Within GGA-PBEsol, CaAgGaSb2 (P3m1) (-1% biaxial strain in the (10-10) plane) is found to have a c of 7.287 Å, a ρ_calc of 5.899 g/cc, an average nearest-neighbor distance ⟨dNN⟩ of 2.795 Å, a shortest Ga–neighbor distance in the first coordination shell of 2.677 Å, a longest Ga–neighbour distance in the first coordination sphere of 2.818 Å and a lattice strain Δd/d0 of the (10-10) planes of 1.395 %. Within GGA-PBEsol, HfZrC2 (R-3m) ((11-20) biaxial strain, ε = +1.6%) is found to have a c of 16.32 Å, a ρ_calc of 9.547 g/cc, an average nearest-neighbor distance ⟨dNN⟩ of 2.323 Å, a shortest Zr–neighbor distance in the first coordination shell of 2.341 Å, a longest Zr–neighbour distance in the first coordination sphere of 2.368 Å and a lattice strain Δd/d0 of the (11-20) planes of -0.803 %. ScGaAl2N4 (P4mm) (uniaxial strain ∥ [100]: -1%) was studied in GGA-PBE, where its c equals 8.466 Å, its ρ_calc equals 4.851 g/cc, its average nearest-neighbor distance ⟨dNN⟩ equals 2.027 Å, its shortest Ga–neighbor distance in the first coordination shell equals 2.056 Å, its longest Ga–neighbour distance in the first coordination sphere equals 2.320 Å and its average strain perpendicular to the loading direction equals 0.192 %. Within DFT-LDA, Fe2Co2Pt (I4mm) (remark: doubtful) is found to have a c of 15.72 Å. Zr3Ti3Hg2 (R32) ((10-10) biaxial strain, ε = +2%) was studied in DFT-LDA, where its c equals 9.360 Å, its ρ_calc equals 8.990 g/cc, its average nearest-neighbor distance ⟨dNN⟩ equals 2.727 Å, its shortest Zr–neighbor distance in the first coordination shell equals 2.642 Å, its longest Zr–neighbour distance in the first coordination sphere equals 3.359 Å and its lattice strain Δd/d0 of the (10-10) planes equals -1.665 %. Within GGA-PBE, AlCu (R-3m) ((10-10) biaxial strain, ε = -0.5%) is found to have a c of 24.85 Å, a ρ_calc of 5.381 g/cc, an average nearest-neighbor distance ⟨dNN⟩ of 2.556 Å, a shortest Al–neighbor distance in the first coordination shell of 2.558 Å, a longest Al–neighbour distance in the first coordination sphere of 2.833 Å and a lattice strain Δd/d0 of the (10-10) planes of 0.631 %. In experiments on unstrained AlCu (body-centered orthorhombic), the density is 5.13 g/cm³. Pb3MgO4 (P4/mmm) was studied in GGA-PBEsol (remark: doubtful), where its c equals 11.16 Å. Mg2TiSnO6 (R3) ((10-10) biaxial strain, ε = -3.6%) was studied in GGA-PBEsol, where its c equals 13.46 Å, its ρ_calc equals 5.009 g/cc, its average nearest-neighbor distance ⟨dNN⟩ equals 1.941 Å, its shortest Sn–neighbor distance in the first coordination shell equals 1.983 Å, its longest Sn–neighbour distance in the first coordination sphere equals 2.186 Å and its lattice strain Δd/d0 of the (10-10) planes equals 2.998 %. Within GGA-PBE, tetragonal GeO2 (uniaxial strain ∥ [100]: -0.8%) is found to have a c of 2.910 Å, a ρ_calc of 5.952 g/cc, an average nearest-neighbor distance ⟨dNN⟩ of 1.901 Å, a shortest Ge–neighbor distance in the first coordination shell of 1.901 Å, a longest Ge–neighbour distance in the first coordination sphere of 1.945 Å and an average strain perpendicular to the loading direction of 0.242 %. When unstrained GeO2 (rutile, P42/mnm) is measured, a = 4.395, c = 2.859 Å and the density is 6.2777 g/cm³ (298 K, X-ray density). Within GGA-PBE, Cs2Zn3N2Se (P6/mmm) (remark: doubtful) is found to have a c of 7.088 Å. Within GGA-PBEsol, BaFe2P2 (I4/mmm) (-2% biaxial strain in the (100) plane) is found to have a c of 11.89 Å, a ρ_calc of 6.096 g/cc, an average nearest-neighbor distance ⟨dNN⟩ of 2.387 Å, a shortest Fe–neighbor distance in the first coordination shell of 2.168 Å, a longest Fe–neighbour distance in the first coordination sphere of 2.196 Å and a lattice strain Δd/d0 of the (100) planes of 1.311 %. Measurements on unstrained BaFe2P2 (I4/mmm) find a = 3.84, c = 12.442 Å. Within GGA-PBE, MgZn3O4 (I-42m) ((100) biaxial strain, ε = +3%) is found to have a c of 9.503 Å, a ρ_calc of 4.753 g/cc, an average nearest-neighbor distance ⟨dNN⟩ of 2.002 Å, a shortest O–neighbor distance in the first coordination shell of 1.996 Å, a longest O–neighbour distance in the first coordination sphere of 2.015 Å and a lattice strain Δd/d0 of the (100) planes of -4.616 %.